Simulation summary

Crystal  Space group  Case  Theory  Remark  Result  measured
α-CdSO4  Pmn21  (100) surface, 6.5 Å film  HSE06@PBE  -  calculated band gap 4.9 eV  -
ZnCdBe$_{2}$Te$_{4}$  Cm  -  PBE+D3(BJ)  -  calculated band gap 1.8 eV  -
Bi2SbTe3  P3m1  neutral Sb-on-Bi antisite (site 2 of 4), 36-atom cell  PBE+D3  -  calculated gap between the highest occupied and lowest unoccupied levels 0.108 eV  -
A-type Y2O3  P-3m1  -  r²SCAN  -  a-axis length 3.656 angstrom; lattice parameter c 5.847 angstrom; ρ$_{calc}$ 5.542 g/cm^3; mean nearest-neighbour distance 2.270 angstrom; minimum atomic pair distance r$_{min}$ 2.197 angstrom  Y2O3 (bixbyite, Ia-3): density 5.04 g/cm³
Al$_{3}$PAsSb  P3m1  neutral oxygen at an interstitial site, 24-site supercell, all Δμ = 0 relative to the elemental phases  GGA-PBEsol  doubtful  energy of formation -2.5 eV  -
Co$_{2}$RhRu  P4/mmm  (110) facet, film thickness 5.6 Å  GGA-PBE  -  surface formation energy 2.6 J m-2  -
ordered Mg$_{0.25}$Zn$_{0.75}$O  Pmm2  nitrogen dopant on an oxygen site (next to 2 Mg and 2 Zn), dopant: N, 25%  GGA-PBEsol  doubtful: the moment doesn't fit the electron count, so bands are partly filled on this k-mesh  net spin magnetization integrated over the cell 0.648 Bohr magnetons; largest local magnetic moment (spin contribution) 0.291 Bohr magnetons  -
ordered Si$_{1.5}$Ge$_{0.5}$C  P2$_{1}$  bismuth dopant on a germanium site, 1 out of 4  GGA-PBEsol  -  density of states N(E) averaged over approximately E$_{F}$ ± 0.4 eV 0.146 states/eV per atom  -
ordered Sn$_{0.75}$Ge$_{0.25}$O$_{2}$  Cmmm  -  GGA-PBEsol  -  a-axis length 6.603 angstrom; b lattice parameter 6.632 angstrom; lattice parameter c 6.262 angstrom  -
Al4GaInSe6  -  two-dimensional (2D) nanosheet  PBE+D3(BJ)  doubtful  VBM depth below vacuum 5.5 eV  -
Al$_{2}$GaN$_{3}$  Imm2  (010) facet, film thickness 14.1 Å  PBE+D3(BJ)  -  calculated smallest direct gap 2.582 eV  Al2GaN3 (alloy, P63mc): band gap 4.87 eV (film, optical transmittance and reflectance)
NiMgO$_{2}$  C2/m  neutral hydrogen at an interstitial site, 24-site supercell, all Δμ = 0 relative to the elemental phases  vdW-DF2  doubtful: it includes the strain energy of another functional's geometry  energy of formation 2.1 eV  -
In$_{6}$Te$_{3}$Se$_{2}$S  -  free-standing 2D crystal  LAK  doubtful: it includes the strain energy of another functional's geometry  formation energy from the elements -0.6 eV atom⁻¹  -
ordered PbSe$_{0.5}$Te$_{0.5}$  R$\bar{3}$m  (11$\bar{2}$0) facet, film thickness 4.5 Å  RPBE  doubtful: it includes the strain energy of another functional's geometry  surface formation energy 0.1 J m-2  -
PbBr$_{2}$ (lead dibromide)  -  free-standing 2D crystal  GGA-PBEsol  -  VBM depth below vacuum 7.0 eV  -
Ti2HfCN2  P-3m1  -  WC  -  density of states N(E) averaged over approximately E$_{F}$ ± 0.4 eV 0.323 states/eV per atom  -
ordered Sn$_{0.5}$Ge$_{0.5}$Se  -  free-standing 2D crystal  HSE  doubtful  CBM depth below vacuum 3.4 eV  -
Ag5Bi  R32  -  LDA  -  density of states N(E) averaged over approximately E$_{F}$ ± 0.4 eV 0.299 states/eV per atom  -
IrNi2Cu  Pmmm  (110) surface, 8.5 Å film  GGA-PBE  doubtful  total magnetic moment per atom 0.3 μB per atom  -
TiSiC$_{2}$  P3m1  indium dopant on a silicon site (site 2 of 3), 1 out of 9  LAK  doubtful: the moment doesn't fit the electron count, so bands are partly filled on this k-mesh  net spin magnetization integrated over the cell 0.746 Bohr magnetons; largest local magnetic moment (spin contribution) 0.115 Bohr magnetons  -
ordered NiGe$_{0.5}$Si$_{0.5}$  P2$_{1}$/m  (001) facet, film thickness 17.3 Å  GGA-PBE  -  surface formation energy 1.3 J m-2  -
WSTe  R3m  -  PBE+D3(BJ)  -  V/N 20 Å³ per atom  -
ordered Hf$_{0.5}$Ti$_{0.5}$O$_{2}$  Pmn2$_{1}$  (100) facet, film thickness 5.9 Å  MACE-MPA-0 (machine-learned potential)  -  surface formation energy 0.4 J m-2  -
diamond-cubic elemental tin  -  (110) facet, d$_{slab}$ = 11.8 Å, hydrogen termination  PET-OMat-S (machine-learned potential)  -  surface formation energy with respect to the bulk and H$_{2}$ molecules 0.413 J m-2  -
MoWS$_{3}$Se  P3m1  -  PBE+D3(BJ)  -  a-axis length 3.182 angstrom; lattice parameter c 24.56 angstrom  -
IrCS$_{4}$  P2$_{1}$/c  -  GGA-PBEsol  -  V/N 18 Å³ per atom  -
WAsBr  -  free-standing 2D crystal, biaxial strain ε$_{∥}$ = +2%  GGA-PBEsol  doubtful  CBM depth below vacuum 5.1 eV  -
ordered Ga$_{0.5}$Al$_{0.5}$N  P3m1  tin dopant on an aluminum site (site 2 of 2), 1 out of 8  optB88-vdW  -  calculated largest eigenvalue gap in the neighborhood of the Fermi level 2.165 eV; calculated gap between the highest occupied and lowest unoccupied levels 0.000 eV  -
ordered Ta$_{0.5}$Nb$_{0.5}$N  P$\bar{6}$m2  (11$\bar{2}$0) facet, film thickness 6.0 Å  GGA-PBE  -  mean nearest-neighbour distance 2.070 angstrom; separation of the film's two opposite outermost atomic planes 4.405 angstrom; minimum atomic pair distance r$_{min}$ 2.004 angstrom  -
CsRbSnCl6  F-43m  -  MACE-MPA-0 (machine-learned potential)  -  speed of sound (shear waves, polycrystal) 1.295 km/s; elastic Debye temperature θ$_{D}$ 132.9 K  -
Cd5S4Se  Cm  Mn substituting for Cd (site 3 of 5), 1 in 15  MACE-MPA-0+D3(BJ) (machine-learned potential)  -  substitutional energy 0.1 eV  -
γ-elemental iron  -  (001) facet, film thickness 3.5 Å  revPBE  not the ground state  surface formation energy 1.8 J m-2  Fe (γ, Fm-3m): mean surface energy 2.15 J/m² (high temperature, printed temperature unit doubtful)